crystal & symmetry & system & method & remark & result & experiment \\
\hline
SnO$_{2}$ & P6$_{2}$22, No. 180 & - & r2SCAN & - & energy difference ΔE with respect to the C2221 phase 24.18 meV/atom & - \\
Al$_{2}$PSb & P3m1, No. 156 & - & PBEsol & - & density 3.495 g cm⁻³; mean NN distance 2.459 Å; lattice parameter along the a axis 4.103 Å; lattice parameter c 20.21 Å; mean distance d$_{avg}$ of the 4 nearest atoms from the Sb site 2.601 Å & - \\
InScAl$_{2}$N$_{4}$ & P-42m, No. 111 & - & PBE & doubtful & hole effective mass (harmonic mean over directions) 1.792 m_e & - \\
LiI & Fm-3m, No. 225 & - & PBE+D3(BJ) & - & volume 25.2 Å3/atom & volume = 27.00 Å³/atom (diffraction) \\
CaIn & Pm-3m, No. 221 & - & PBE+SOC & - & density of states within about 0.2 eV of the Fermi energy 0.492 states/eV per atom; average Fermi velocity 8.629 10⁵ m/s & - \\
LaLuS$_{3}$ & P3m1, No. 156 & - & PBE & doubtful & static ε$_{r}$ 21.6 & - \\
RbLiSO$_{4}$ & P6$_{3}$, No. 173 & - & PBEsol+D3 & - & theoretical minimum direct band gap 5.549 eV & - \\
Ga$_{5}$PAs$_{4}$ & R3m, No. 160 & (0001) plane strained biaxially by +0.5% & HSE03 & - & theoretical electronic band gap 1.34 eV & GaP0.2As0.8 (alloy, F-43m): band gap = 1.67 eV (polycrystal, 1e+17 carriers per cm³, 300 K, direct, electroreflectance) \\
Ga4NP3 & P-4m2 & +6.75% shear strain between [100] and [001] & PET-OMAD-S (machine-learned potential) & - & lowest Γ-point phonon frequency excluding acoustic modes (imaginary reported as negative) 80.26 cm⁻¹ & - \\
InVN$_{2}$Cl$_{2}$ & Cm, No. 8 & - & PBE+D3(BJ) & - & E$_{form}$ -0.59 eV per atom & - \\
KCaZrTaO$_{6}$ & F-43m, No. 216 & - & r2SCAN & - & volume 13.4 Å3/atom & - \\
LaY$_{2}$GaO$_{6}$ & P3m1, No. 156 & - & PBE & - & electron effective mass m* 0.65 m_e & - \\
MoSe$_{2}$ & - & 2D form & PBEsol & - & ionization potential (IP) 5.36 eV & - \\
WMoPt$_{2}$ & Pm, No. 6 & uniaxial [001] strain of +3% & PET-MAD-S 1.6 (machine-learned potential) & - & energy relative to the unstrained structure 11.77 meV/atom; uniaxial stress σ (positive in tension) 8.063 GPa & - \\
alpha-Sn & Fd-3m & - & WC & - & Voigt-Reuss-Hill Poisson ratio ν$_{VRH}$ 0.280; estimated Vickers hardness (empirical correlation) 3.291 GPa; longitudinal sound velocity v$_{l}$ (polycrystalline) 3.547 km/s; polycrystalline shear wave velocity 1.962 km/s; Debye temperature from elastic constants 199.3 K & Debye temperature = 210 K (gray, calorimetric, low-temperature limit); Sn (I41/amd): longitudinal speed of sound = 3.32 km/s (293 K, isotropic solid), transverse speed of sound = 1670 m/s (298 K, rolled); Sn (beta (white tin), I41/amd): Poisson's ratio = 0.33; Sn (body-centred tetragonal, I41/amd): Knoop hardness = 7 kgf/mm² \\
NaNdBiI & P4/mmm & - & PBE & doubtful: the run may have ended in a false, metastable or unconverged electronic or spin state & magnetic moment per atom 0.80 μ_B/atom & - \\
Sc2GaAlN4 & I4/mmm & - & PET-MAD-S 1.6 (machine-learned potential) & - & polycrystalline shear wave velocity 5.709 km/s; Debye temperature from elastic constants 865.3 K & - \\
InGa$_{2}$AlO$_{6}$ & R3, No. 146 & +1% (0001) biaxial strain, out-of-plane dimension fixed & PBE & - & mean NN distance 1.971 Å; shortest Al–X distance (X in the first shell) 1.950 Å; d$_{max}$ from Al to its first coordination shell 1.972 Å & - \\
Li2Sb2O3Te3 & R3 & -2% uniaxial strain along [0001] & PET-OMat-S (machine-learned potential) & - & volume 21.3 Å3/atom & - \\
Ga$_{2}$S$_{2}$Te & I4$_{1}$md, No. 109 & (001) plane strained biaxially by +2.4% & PBEsol & - & electron effective mass m* 0.42 m_e & - \\
NaMg$_{14}$Ta & P-6m2, No. 187 & - & MACE-MPA-0 (machine-learned potential) & - & Hill shear modulus 18.08 GPa; isotropic Young's modulus in the Voigt–Reuss–Hill (VRH) scheme 46.91 GPa; C11 62.13 GPa; C12 32.30 GPa; C13 20.08 GPa; C33 77.95 GPa & - \\
TiVCo$_{2}$Si$_{2}$ & Pmn2$_{1}$, No. 31 & (001) plane strained biaxially by +1.5% & PET-MAD-S 1.6 (machine-learned potential) & - & energy relative to the unstrained structure 5.449 meV/atom; average in-plane stress (tensile positive) 4.677 GPa & - \\
LiInO$_{2}$ & Cmmm, No. 65 & - & PBEsol & - & theoretical electronic band gap 1.32 eV & LiInO2 (I41/amd): optical gap = 4.0 eV (from a Tauc plot, at an unstated temperature, by diffuse reflectance, on a powder) \\
Ta$_{3}$CN$_{2}$ & Amm2, No. 38 & under uniaxial strain of +2.4% in the [100] direction, other dimensions fixed & PBEsol & doubtful: the average over energy may be far from the value at the Fermi level itself, and can even change the other way & density of states within about 0.2 eV of the Fermi energy 0.225 states/eV per atom & - \\
ZrTi$_{2}$N$_{3}$ & P-3m1, No. 164 & - & PBE & - & density of states within about 0.2 eV of the Fermi energy 0.362 states/eV per atom & - \\
Cd$_{4}$SeTe$_{3}$ & R3m, No. 160 & - & r2SCAN+rVV10 & doubtful: it includes the strain energy of another functional's geometry & energy difference ΔE with respect to the Pm phase 0.89 meV/atom & - \\
GeSi$_{3}$ & R3m, No. 160 & (0001) plane strained biaxially by +2.4% & PBE0 & - & theoretical minimum direct band gap 1.820 eV & - \\
anti-Ruddlesden-Popper Sr$_{4}$P$_{2}$O & - & - & HSE06@PBE & - & theoretical electronic band gap 2.07 eV & - \\
γ-Si3N4 & Fd-3m & - & LAK & doubtful: it includes the strain energy of another functional's geometry & E$_{form}$ -1.04 eV per atom & formation enthalpy = -776 kJ/mol (powder, oxide melt drop solution calorimetry) \\
AuAlTe$_{2}$ & R-3m, No. 166 & - & PET-OMAD-S (machine-learned potential) & - & compression modulus 80 GPa & - \\
NbWSe$_{3}$S & - & 2D form, ε$_{biax}$ = +1.6% in plane & GFN1-xTB (tight binding) & - & theoretical electronic band gap 0.00 eV & - \\
NaLiNbO$_{2}$ & P3m1, No. 156 & - & revTPSS & - & density of states within about 0.2 eV of the Fermi energy 0.341 states/eV per atom & - \\